Calculated properties

- tetragonal ScTaN$_2$O (P4mm), at 10 GPa: HSE06 average volume per atom 12.6 A^3/atom
- 2H-CuAlO$_2$ (P6$_3$/mmc): HSE06 average volume per atom 10.0 A^3/atom; vs observed: volume 9.99 Å³/atom (diffraction)
- tetragonal NpGe$_3$ (P4/mmm): PBEsol average volume per atom 17.9 A^3/atom
- Sr2HgGe (P4/mmm), P4/mmm order with 67% unlike pairs: LDA average volume per atom 27.4 A^3/atom
- LaAuS2 (Pc): PBEsol average volume per atom 27.4 A^3/atom
- orthorhombic Cl (Cmce): PET-OMAD-S+D3(BJ) (machine-learned potential) (remark: doubtful: it relaxed to a cell whose proportions differ from the given one's by over 8%) average volume per atom 23.8 A^3/atom; vs observed: volume 28.86 Å³/atom (113 K, diffraction)
- tetragonal MgSn$_4$S$_5$ (I4/m): PBEsol average volume per atom 22.9 A^3/atom
- Li3SbO4 (P-43n): PBEsol average volume per atom 11.0 A^3/atom; vs observed: Li3SbO4 (P2/c): volume 9.49 Å³/atom (293 K, diffraction)
- orthorhombic In$_5$N$_2$Sb$_3$ (Imm2), +0.8% uniaxial strain along [010]: PBEsol average volume per atom 23.1 A^3/atom
- monoclinic PtV$_2$S$_6$ (C2/m), -2% uniaxial strain along [010]: rVV10 average volume per atom 17.9 A^3/atom
- cubic Sc$_2$RuPd (Fm$\bar{3}$m): PET-MAD-S 1.6 (machine-learned potential) average volume per atom 16.8 A^3/atom
- orthorhombic PbSn$_2$HgS$_4$ (Cmmm): PBEsol average volume per atom 23.3 A^3/atom
- monoclinic BaTiAs$_2$O$_8$ (C2/m): MACE-MPA-0 (machine-learned potential) average volume per atom 15.7 A^3/atom
- tetragonal Ti$_6$Fe$_2$Co$_3$Ir (I4mm), -3% biaxial strain in the (110) plane: PBEsol average volume per atom 12.7 A^3/atom
- monoclinic Mg$_4$Cu$_2$S$_5$O (C2/m): SevenNet-0 (machine-learned potential) average volume per atom 16.7 A^3/atom
- monoclinic ordered Ta$_{0.25}$Nb$_{0.75}$CoP (Pm), at 3 GPa: PBEsol average volume per atom 12.3 A^3/atom
- tetragonal Lu$_3$Ta$_2$N$_5$O$_2$ (I4/mmm): PBEsol average volume per atom 12.9 A^3/atom
- ZrCr6Ge6 (P6/mmm), -2.25% uniaxial strain along [0001]: r2SCAN average volume per atom 13.6 A^3/atom
- trigonal Cd$_2$ZnSe$_3$ (P3m1): Stillinger-Weber (force field) average volume per atom 25.9 A^3/atom
- orthorhombic ErFeC$_2$ (Amm2): PBEsol average volume per atom 11.6 A^3/atom
- fcc Rh, +1% biaxial strain in the (110) plane: OFR2 average volume per atom 13.7 A^3/atom; vs observed: unstrained Rh (Fm-3m): volume 13.75 Å³/atom (diffraction)
- orthorhombic ordered Si$_{0.5}$Ge$_{0.25}$Sn$_{0.25}$ (Pmm2), +4.5% biaxial strain in the (001) plane: LDA average volume per atom 24.8 A^3/atom
- Fr4K2ICl5 (P-3m1), at 6 GPa: r2SCAN average volume per atom 33.3 A^3/atom
- cubic Hf$_4$BP$_3$ (Pm$\bar{3}$m): r2SCAN average volume per atom 16.9 A^3/atom